Calculated properties

At the r²SCAN-L level, rhombohedral CoCu (space group R-3m) (at a pressure of 10 GPa) shows a mean atomic volume of 11 A^3/atom.
At the LDA level, trigonal Tl6OSe2 (space group P-3m1) (remark: doubtful: it includes the strain energy of another functional's geometry) shows an enthalpy of formation of -0.3 eV atom⁻¹.
At the LDA+U level, triclinic MnC18N5H16O4 (space group P-1) (uniaxially strained by +4.5% along [001]) shows a largest atomic spin magnetic moment of 3.722 μ_B.
According to DD-r²SCANH, hexagonal GaAlSe2 (space group P-6m2) has a calculated E_g (direct) of 2.729 eV and a median energy of optical transitions of 6.389 eV.
At the r²SCAN level, BaAg2GeS3Se (space group P21) shows a m_e* of 0.27 m_0.
At the GGA-PBEsol level, tetragonal Fr2PdF5 (space group P4/mmm) (-0.5% (001) biaxial strain) shows an electronic DOS in a window of about ±0.2 eV centered on the Fermi energy of 0.071 states/eV per atom, a strain energy per atom of 0.377 meV atom⁻¹ and a mean in-plane stress (negative in compression) of -0.189 GPa.
At the GGA-PBEsol level, SrGaAlS4 (space group P4/nbm) shows an elastic-constant Debye temperature T_D of 315.6 K.
At the r²SCAN level, Si13C (space group Imm2) (at 20 GPa) shows a longest Si bond length in the first coordination shell of 2.263 angstrom and a volume change of -13.62 %.
According to AM05, monoclinic NaP3O8 (space group C2/m) has an enthalpy of formation of -2.0 eV atom⁻¹.
According to GFN1-xTB (tight binding), tetragonal GeSi7 (space group I-42m) has a mean atomic volume of 22 A^3/atom.
According to r²SCAN+D3(BJ), monoclinic SnPt3Se8 (space group C2/m) has a calculated E_g (direct) of 0.706 eV.
At the HSE06 level, orthorhombic LiCu2TaSeS3 (space group Imm2) shows an enthalpy of formation of -0.9 eV atom⁻¹.
At the SG4 level, BaCuSbTe3 (space group P21/m) shows an enthalpy of formation of -0.6 eV atom⁻¹.
According to r²SCAN, stannite Cu2CdSnSe4 (uniaxially strained by -3% along [100]) has a mean atomic volume of 24 A^3/atom. Experimentally, unstrained Cu2CdSnSe4 (I-42m) has a volume of 24.26 Å³/atom (diffraction).
According to r²SCAN, trigonal MgPb3Sn2Se6 (space group P3m1) (uniaxially strained by -1% along [11-20]) has a mean transverse normal strain of 0.305 %.
At the r²SCAN level, rhombohedral Sc6WO12 (space group R-3) (+2% strain along the [1-100] axis, no transverse cell relaxation) (remark: doubtful) shows a directionally averaged hole effective mass (harmonic mean) of 1.093 m_0.